Simulation summary

At the hybrid DFT (HSE06) level, K3TlCe3S8 (#166) shows a sizes of the largest moments within atomic spheres (Ce) of 0.98 μB. Experimentally, KFeCl3 (Pnma) has an ordered moment of 4.1 μB (for Fe, 4.2 K, neutron powder diffraction). At the hybrid DFT (HSE06) level, KFeCl3 (#12) shows a sizes of the largest moments within atomic spheres (Fe) of 3.49 μB.